DFT results

According to r²SCAN, K₂NaBP₂ in Ibam, #72 (remark: without LO-TO splitting) has a maximum zone-center phonon frequency (no LO-TO splitting) of 607 cm^-1. According to GGA-PBEsol, Hg3Pb in Cmmm has a formation enthalpy of 0.03 eV per atom. At the r2SCAN+rVV10 level, LaMg₂I₇ (lanthanum magnesium iodide) in C2/m, #12 shows a m_e* of 1.65 m₀. According to r²SCAN, BaTl6 in R-3m has a width of the photon-energy interval showing hyperbolic behaviour of 0.00 eV, a CIELAB chroma C*_ab of 4, a CIE 1976 lightness (L*) of 89, a colour coordinate a* of 0.00, a b* (yellowness/blueness) of 4 and a lowest principal plasma energy of 5.14 eV. At the r²SCAN level, wolframite-type ScTaO₄ in P2/c, #13 shows a clamped-ion dielectric permittivity ε(∞) of 4.66, a min ω_opt(Γ) of 116 cm^-1 and a highest phonon frequency at Γ with the non-analytical term correction of 835 cm^-1. According to r²SCAN, Th₂Pd intermetallic in I4/mcm, #140 has a spin polarization of the current (negative for minority spin) of 0.0 %. At the r²SCAN level, HfMo₂B₃ (hafnium molybdenum boride) in Cmcm, #63 shows a volume of 11.0 Å^3/atom. At the r²SCAN level, ZrS₃ (zirconium sulfide) in P2₁/m, #11 shows a net spin moment of 0.00 μ_B/atom. According to r2SCAN+U, La2CuFeO6 in Fm-3m has a net spin moment of 0.30 μ_B/atom. At the HSE06 level, ordered InSe₀.₅S₀.₅ in Pmma, #51 shows a calculated E_g^dir of 1.80 eV. According to r²SCAN, CaZrN₂ (calcium zirconium nitride) in I4₁/amd, #141 has a density of 5.03 g cm⁻³, an energy relative to competing phases of 91 meV/atom and an energy of cohesion of 6.01 eV per atom. As measured, SrGeO3 (Pm-3m) has a band gap of 2.7 eV (cubic perovskite). At the GW (G0W0@r2SCAN) level, cubic perovskite SrGeO₃ (start: r²SCAN) shows a calculated VBM–CBM gap of 2.59 eV.